Simulation summary

Compound	Space group	Case	Theory	Computed band gap [eV]	experiment
(110)-oriented CuAu-type NaBi surface	-	12.2 Å film	PBE	0.0	bulk NaBi (L1_0, P4/mmm): band gap = 0 eV (a metal, no gap)
Cd₃ZnTe₃Se	#38	-	HSE06@PBE	1.3	-
NiAl₇	#69	-	r²SCAN	0.0	-
Al₆PAs₅	#6	-	HSE06@PBE	2.0	-
(110)-oriented silver surface	#225	17.6 Å film	LDA (VWN)	0.0	bulk Ag (Fm-3m): band gap = 0 eV (a metal, no gap)
TaNbAs2	Imm2	(010) surface, 5.2 Å film	HSE06	0.0	-
BST50	#107	-	PBE0	4.1	Ba0.5Sr0.5TiO3 (alloy, Pm-3m): optical gap = 3.2 eV (film, spin-coated at 8000 rpm on Si(100), annealed 850 C, reflectance Tauc plot)
In₂AlGaO₆	#146	-	HSE06@PBE	3.8	-
(001)-oriented B20 rhodium germanide surface	-	7.3 Å film	PBE	0.0	bulk RhGe (P213): band gap = 0 eV (a metal, no gap)
(001)-oriented cubic zirconium oxysulfide surface	-	5.7 Å film	RPBE	2.3	-
Si₇C	#156	-	PBE	0.0	-
(0001)-oriented Ru₂Ir surface	#164	6.6 Å film	PBEsol	0.0	-
4H-carbon	-	-	TPSS	4.6	C (phase not stated): band gap = 5.2 eV
(110)-oriented rock-salt barium sulfide surface	-	6.7 Å film	HSE06	2.0	bulk BaS (Fm-3m): band gap = 4.0 eV
Fe₂SSe	#99	-	PBE	0.0	-
(112̄0)-oriented CuPt-ordered GaAlAs₂ surface	#160	6.1 Å film	LDA	0.3	-